[rVV10] CaH2Se2 (P-3m1): bulk modulus = 18 GPa
[SOGGA11] CdCr2VO6 (R3, #146), R3 order with 12% unlike pairs: net magnetic moment = 0.70 μB per atom
[HSE06] Cs2PbHgCl6 (I4/mmm): volume = 33.5 Å³ per atom
[PET-OMAD-S+D3(BJ) (machine-learned potential)] Mg2Cd2ZnS5 (P1, #1), P1 order with 60% unlike pairs: formation energy = -1.03 eV per atom
[rev-vdW-DF2] La2PbI2 (R-3m), -1% biaxial strain in the (001) plane: volume = 39.7 Å³ per atom
[HSE06] Y2MnNi4Sb3 (P-4m2, #115): calculated band gap = 0.00 eV
[LDA] CaGa2 (P6/mmm, #191): density of states within about 0.2 eV of the Fermi level = 0.424 states/eV per atom, mean Fermi velocity = 7.181 10⁵ m/s
[rev-vdW-DF2] SnGe3Se2Te2 (R3m, #160), -2.25% uniaxial strain along [1-100]: volume = 26.3 Å³ per atom
[GW (G₀W₀@r2SCAN)] CdIn2SiO6 (R3), +4.5% uniaxial strain along [0001]: calculated band gap = 2.65 eV
[WC] Cr2TaMoC4 (Pmm2, #25): density of states within about 0.2 eV of the Fermi level = 0.493 states/eV per atom
[MS2] cubic perovskite barium lead oxide: volume = 16.0 Å³ per atom [experiment: BaPbO3 (C2/m): volume 15.47 Å³/atom (diffraction)]
[PBEsol] NaCl-type mercury(II) selenide, at 1.5 GPa: density of states within about 0.2 eV of the Fermi level = 0.489 states/eV per atom, mean Fermi velocity = 7.005 10⁵ m/s
[r2SCAN] YFe2GeP (I4mm), +2.4% uniaxial strain along [110], other dimensions held: mean distance to the nearest neighbour = 2.391 Å, shortest distance from Y to its first shell of neighbours = 3.035 Å, longest distance from Y to its first shell of neighbours = 3.948 Å
[PBEsol] IrAg6 (I4/mmm): calculated band gap = 0.00 eV
[HSE06] K2FeO2F4 (C2/m): formation energy = -1.67 eV per atom
[HSE06] Ta3TiC2Pb2 (P3m1, #156): formation energy = -0.40 eV per atom
[r2SCAN] Rh4NiAg5 (P3m1, #156) (remark: doubtful): net magnetic moment = 0.16 μB per atom
[PBEsol] Fe7Ni (Pmmm, #47): volume = 11.0 Å³ per atom
[PBEsol+DMFT] Ir5CoAl4 (P4/mmm, #123), at 5 GPa: calculated band gap = 0.00 eV
[BLYP] LiMgIr4Sn4 (Pmm2, #25), +0.75% biaxial strain in the (001) plane: density of states within about 0.2 eV of the Fermi level = 0.440 states/eV per atom
[GW (G₀W₀@PBEsol)] Rb2CaMgSb2 (P-4m2, #115), -0.5% uniaxial strain along [001]: calculated smallest direct gap = 1.881 eV
[HSEsol] CaTlO6I (P312, #149), on the lattice of BaTlO6I: calculated smallest direct gap = 2.922 eV
[HSEsol] Ta4Co7Ag (R-3m): net magnetic moment = 1.35 μB per atom
[r2SCAN] sodium sulfhydrate (P21/m, #11): bulk modulus = 23 GPa
[PBEsol] Mg2AlVO6 (R3, #146): static dielectric constant = 17.2
[rMGGAC] wurtzite ZnTe (P63mc), +2% uniaxial strain along [11-20]: calculated smallest direct gap = 2.376 eV [experiment: ZnTe (P63mc): band gap 2.3 eV (nanostructure, micro-photoluminescence of single nanowires at room temperature)]
[LAK] YAlO2S (P4mm, #99) (remark: doubtful): hole mass (harmonic mean over directions) = 0.856 m_e
[r2SCAN+D3(BJ)] Te2O2SeS (Pm, #6): hole mass (harmonic mean over directions) = 0.728 m_e, median energy of the optical transitions = 4.199 eV
[optB86b-vdW+SOC] CoAg (R-3m, #166), +1.6% biaxial strain in the (0001) plane: density of states within about 0.2 eV of the Fermi level = 1.172 states/eV per atom, largest spin moment on one atom = 1.738 μB, largest orbital moment on one atom, in size = 0.100 μB
[WC] chalcopyrite silver aluminium diselenide (I-42d, #122), -1.6% uniaxial strain along [110]: calculated band gap = 1.05 eV [experiment: unstrained AgAlSe2 (I-42d): band gap 2.55 eV]
[r2SCAN] La2TaNbO8 (P-1): formation energy = -3.52 eV per atom
[r2SCAN] Co3Pd2 (P4/mmm, #123): transverse speed of sound in a polycrystal = 2.326 km/s, elastic Debye temperature = 335.0 K